Calculated properties

Within DFT (r2SCAN), rhenium osmium nitride (Re3OsN) (P6_3mc) is found to have a density of 20.11 g cm⁻³, a signed distance to the hull of all other phases (positive above) of 12 meV atom⁻¹, an E_coh of 7.19 eV/atom and a density of states at the Fermi level of 0.36 per eV per atom.
nickel manganese selenide (NiMnSe2) (Pmc2_1) was studied in r2SCAN+rVV10, where its density equals 5.15 g cm⁻³, its signed distance to the hull of all other phases (positive above) equals 111 meV atom⁻¹, its E_coh equals 3.97 eV/atom and its density of states at the Fermi level equals 0.25 per eV per atom.
Sc4Ir7Si6 (Im-3m) was studied in PBEsol, harmonic, where its softest optical mode frequency at q = 0 in GGA-PBEsol (negative if unstable) equals 72 1/cm, its PBEsol wavenumber of the highest mode at q = 0 with no LO-TO correction equals 407 1/cm, its lowest phonon frequency at cell-doubling q-points (PBEsol, negative if imaginary) equals 68 1/cm, its GGA-PBEsol frequency of the leading phonon instability (negative, 0 if absent) equals 0 1/cm, its maximum lattice vibrational frequency at the PBEsol level equals 413 1/cm and its average phonon frequency (PBEsol) equals 220 1/cm.
Within r2SCAN+U, V(OH)Br (I4_1md) is found to have a maximum atomic magnetic moment μ_max of 2.29 μ_B, a saturation magnetization of 0.00 T and an energy of the lowest non-ferromagnetic order relative to the ferromagnetic state of -25.2 meV per magnetic atom.
zinc nickel manganese fluoride (ZnNiMn2F8) (Immm) was studied in DFT (PBE), where its maximum atomic magnetic moment μ_max equals 4.15 μ_B, its saturation magnetization equals 0.61 T and its energy of the lowest non-ferromagnetic order relative to the ferromagnetic state equals -67 meV per magnetic atom.
Within r2SCAN+rVV10, barium zinc arsenide (BaZn2As2) (P-3m1) is found to have a volume per atom of 23.7 A^3/atom. Measurements on BaZn2As2 (Pnma) find a volume of 23.19 Å³/atom (diffraction).
Within r2SCAN+rVV10, magnesium tin fluoride (MgSnF4) (C2) is found to have a density of 4.42 g cm⁻³, a signed distance to the hull of all other phases (positive above) of 42 meV atom⁻¹ and an E_coh of 4.59 eV/atom.
Within r2SCAN+rVV10, lithium strontium arsenide (Li2SrAs) (P4/nmm) is found to have a formation energy of -0.84 eV/atom.
bismuth vanadium oxide (BiVO4) (P2_1/m) was studied in DFT (PBE), where its density equals 5.47 g cm⁻³. Measurements on BiVO4 (pucherite, Pbcn) find a density of 6.69 g/cm³.
Within DFT (PBE), bismuth telluride (Bi2Te3) (R-3m) is found to have a magnetic moment per atom of 0.00 μ_B/atom.
Within r2SCAN+U+rVV10, MnGeO4 (I4_1md) is found to have a formation energy of -1.89 eV/atom.
KTlO2 (R-3m) was studied in DFT (PBEsol), where its formation energy equals -1.10 eV/atom.
Within DFT (r2SCAN), the Co-Ni-Al compound CoNiAl2 (P4/mmm) is found to have a maximum atomic magnetic moment μ_max of 0.99 μ_B, a saturation magnetization of 0.25 T, an abs((N_↑ − N_↓)/(N_↑ + N_↓)) at EF of 33 % and an energy of the lowest non-ferromagnetic order relative to the ferromagnetic state of 27 meV per magnetic atom.
sodium zirconium sulfide (Na2ZrS3) (Immm) was studied in rev-vdW-DF2, where its volume per atom equals 20.3 A^3/atom.
Within r2SCAN+rVV10, calcium uranium chloride (Ca3U2Cl12) (P-3) is found to have a volume per atom of 24.1 A^3/atom.
potassium rhenium oxide (KReO4) (I4_1/amd) was studied in DFT (r2SCAN), where its volume per atom equals 19.3 A^3/atom. As measured, KReO4 (I41) has a volume of 16.84 Å³/atom (diffraction).